{"formula": "Hf₃O₉Pb₂Sn", "sg": "#65", "xc": "GW (G₀W₀@r2SCAN)", "computed band gap [eV]": 2.83}
{"formula": "BaNb7O9", "sg": "P4/mmm", "xc": "HSE06", "density of states within about 0.4 eV of the Fermi level [states/eV per atom]": 0.153}
{"formula": "Cr₂Ta₅", "sg": "#166", "case": "+1.5% biaxial strain in the (0001) plane", "xc": "LDA", "density of states within about 0.2 eV of the Fermi level [states/eV per atom]": 1.073}
{"formula": "CoPS", "sg": "#14", "xc": "HSE06", "onset of strong absorption (10 per μm) [eV]": 2.416, "reflectance at 589 nm [%]": 36.70, "refractive index at 589 nm": 4.067, "extinction coefficient at 589 nm": 0.168, "refractive index at 193 nm": 2.386, "extinction coefficient at 193 nm": 1.924}
{"formula": "Ir₅P₅Ta₄", "sg": "#82", "case": "at 4 GPa", "xc": "r²SCAN", "remark": "doubtful", "hole mass (harmonic mean over directions) [m_e]": 2.329}
{"formula": "CdIn₂O₆Si", "sg": "#146", "case": "+4.5% uniaxial strain along [0001], other dimensions held", "xc": "evGW0@r2SCAN", "computed band gap [eV]": 2.59}
{"formula": "CSi7", "sg": "P-4m2", "case": "+3% uniaxial strain along [110]", "xc": "MEAM (force field)", "energy relative to the unstrained cell [meV/atom]": 6.562, "uniaxial stress, positive in tension [GPa]": 4.048}
{"formula": "AlPd₇", "sg": "#139", "case": "+1.6% biaxial strain in the (001) plane, other dimensions held", "xc": "SCAN+rVV10", "computed band gap [eV]": 0.00}
{"formula": "Ag₂BaSe₂SiTe₂", "sg": "#42", "case": "+3% uniaxial strain along [001]", "xc": "HSE06", "volume [Å³ per atom]": 29.8}
{"formula": "AsCs₂Mg₄Na₂Sb₃", "sg": "#107", "xc": "MVS", "computed band gap [eV]": 1.73}
{"formula": "Al₂O₅Ti", "sg": "#58", "case": "on the lattice of Al2SiO5", "xc": "HSE06", "computed smallest direct gap [eV]": 5.799}
{"formula": "RbKNaSb", "sg": "P-6m2", "xc": "TASK", "hole mass (harmonic mean over directions) [m_e]": 1.117}
{"formula": "Al₂Fe₇", "sg": "#164", "xc": "MEAM (force field)", "bulk modulus [GPa]": 150}
{"formula": "Cu₃Hf₈Ni", "sg": "#123", "xc": "HSE06", "density of states within about 0.4 eV of the Fermi level [states/eV per atom]": 0.439}
{"formula": "Au₂CaSe₂", "sg": "#164", "xc": "PET-OMAD-S (machine-learned potential)", "elastic constant C44 [GPa]": 6.95, "Poisson's ratio (Hill average)": 0.356, "longitudinal speed of sound in a polycrystal [km/s]": 2.918, "transverse speed of sound in a polycrystal [km/s]": 1.380, "elastic Debye temperature [K]": 161.1}
{"formula": "Sc₂Se₂SnTe₂", "sg": "#5", "case": "C2 order", "xc": "HSE06", "volume [Å³ per atom]": 28.3}
{"formula": "Cr₅V₃", "sg": "#123", "xc": "PBEsol", "computed band gap [eV]": 0.00}
{"formula": "CdSe", "sg": "P63/mmc", "case": "started as C2/m", "xc": "LDA", "bulk modulus [GPa]": 62, "measured": "CdSe (P63mc): bulk modulus 55 GPa"}
{"formula": "BeCdHgS₄Zn", "sg": "#8", "xc": "r²SCAN", "computed band gap [eV]": 1.59}
{"formula": "Al₄LaPd₅", "sg": "#123", "xc": "PBEsol", "energy of formation [eV per atom]": -0.85}
{"formula": "InFeB2O6", "sg": "R-3", "case": "spins up-up-down", "xc": "r²SCAN", "net moment [μB per atom]": 0.17}
{"formula": "Na₃NpO₄", "sg": "#69", "xc": "SevenNet-l3i5 (machine-learned potential)", "volume [Å³ per atom]": 13.5, "measured": "volume 13.41 Å³/atom (298 K, diffraction)"}
{"formula": "C₃H₁₂BN", "sg": "#160", "xc": "HSE06+D3(BJ)", "computed band gap [eV]": 8.00}
{"formula": "CuMgRhZr", "sg": "#111", "xc": "PBEsol", "elastic constant C33 [GPa]": 165.6, "elastic constant C44 [GPa]": 49.63, "Poisson's ratio (Hill average)": 0.347, "longitudinal speed of sound in a polycrystal [km/s]": 4.967, "transverse speed of sound in a polycrystal [km/s]": 2.401, "elastic Debye temperature [K]": 318.3}
{"formula": "ordered Ga₀.₆Al₀.₄As", "sg": "#119", "case": "-1% biaxial strain in the (001) plane", "xc": "PBEsol", "volume [Å³ per atom]": 22.5}
{"formula": "ordered TaAs₀.₅P₀.₅", "sg": "#44", "case": "Imm2 order with 17% unlike pairs", "xc": "r²SCAN", "lattice constant a [Å]": 3.374, "lattice constant b [Å]": 3.387, "lattice constant c [Å]": 34.81, "density [g/cm³]": 11.71, "mean distance to the nearest neighbour [Å]": 2.560}
{"formula": "AlCoFe", "sg": "#107", "xc": "revTPSS", "computed band gap [eV]": 0.00}
{"formula": "Mo₃Se₇TeV", "sg": "#156", "xc": "r2SCAN+D3(BJ)", "density of states within about 0.4 eV of the Fermi level [states/eV per atom]": 0.162, "spin polarisation near the Fermi level [%]": -12.91, "largest spin moment on one atom [μB]": 1.111}
{"formula": "CO2", "sg": "P42/mnm", "case": "at 1.5 GPa", "xc": "r2SCAN+D3(BJ)", "remark": "doubtful", "lattice constant a [Å]": 4.061}
{"formula": "Al₂GeMn", "sg": "#63", "case": "+3% biaxial strain in the (010) plane, other dimensions held", "xc": "r²SCAN", "density of states within about 0.2 eV of the Fermi level [states/eV per atom]": 0.222, "spin polarisation near the Fermi level [%]": 4.52, "largest spin moment on one atom [μB]": 1.063}
{"formula": "LiNO3", "sg": "R-3c", "case": "+0.5% uniaxial strain along [1-100]", "xc": "PBEsol", "lattice constant a [Å]": 4.704, "lattice constant c [Å]": 14.88, "density [g/cm³]": 2.417, "mean distance to the nearest neighbour [Å]": 1.434, "shortest distance from N to its first shell of neighbours [Å]": 1.260, "longest distance from N to its first shell of neighbours [Å]": 1.260, "measured": "unstrained LiNO3 (R-3c): a = 4.692, c = 15.22 Å, density 2.38 g/cm³ (298 K)"}
{"formula": "LaMnRuSi₂", "sg": "#119", "xc": "PBEsol+SOC", "net moment [μB per atom]": 0.50}